Computed values

crystal & space group & case & expt. & theory & remark & result \\
\hline
Cu2CdPb & Fm-3m, cubic & - & - & PET-OMat-S (machine-learned potential) & - & isotropic shear modulus μ (Hill approximation) 5.24 GPa; Hill Young's modulus EH 15.33 GPa; elastic constant C11 73.14 GPa; elastic constant C12 66.06 GPa; elastic constant C44 6.81 GPa; Hill-averaged Poisson ratio 0.463 \\
ordered Mg0.5Cd0.25Zn0.25O & P4/mmm, tetragonal & - & - & SevenNet-l3i5 (machine-learned potential) & - & isotropic shear modulus μ (Hill approximation) 68.09 GPa; Hill Young's modulus EH 178.6 GPa; elastic constant C11 234.1 GPa; elastic constant C12 121.1 GPa; elastic constant C13 117.6 GPa; elastic constant C33 241.5 GPa \\
Mg2LiGe & F-43m, cubic & - & - & PET-OMAD-S (machine-learned potential) & - & V/N 18.5 Å³/atom \\
ordered Al0.25In0.25Ga0.5Sb & P-4m2, tetragonal & under biaxial strain of -0.5% in the (100) plane & - & PET-MAD-S 1.6 (machine-learned potential) & - & V/N 30.3 Å³/atom \\
Sc2In3Al3N8 & Cmm2 & +2.25% shear strain between [100] and [001] & - & PBE & - & mean nearest-neighbour (NN) spacing 2.015 Å; shortest center-to-vertex distance in the In coordination polyhedron 2.160 Å; longest In–neighbour distance in the first coordination sphere 2.192 Å \\
ordered Mg0.5Zn0.5Sc2O4 & F-43m, cubic & - & - & PBEsol & - & conduction-band effective mass 0.56 m_0 \\
MgZnO2 & Pmn21 & - & - & PBEsol & - & V/N 11.9 Å³/atom \\
CsKSnF6 & P3m1, trigonal & - & - & PBEsol & without LO-TO splitting & highest Γ-point phonon frequency 543 cm⁻¹ \\
matlockite-type BaFCl & P4/nmm, tetragonal & - & volume = 23.25 Å³/atom (diffraction) & rev-vdW-DF2 & - & V/N 23.0 Å³/atom \\
B2 PtMn & - & - & - & PBEsol & not the ground state & magnetic moment per atom 2.23 μB/atom \\
Cd2HgTe3 & I-4m2, tetragonal & - & - & Stillinger-Weber (force field) & - & elastic constant C44 21.31 GPa; Hill-averaged Poisson ratio 0.315; polycrystalline P-wave velocity 3.174 km s⁻¹; isotropic aggregate VS 1.650 km s⁻¹; ΘD (elastic) 169.9 K \\
BaSrNBr & R3m, rhombohedral & +2.4% axial strain in the [0001] direction & - & PBEsol & - & theoretical electronic band gap 1.57 eV \\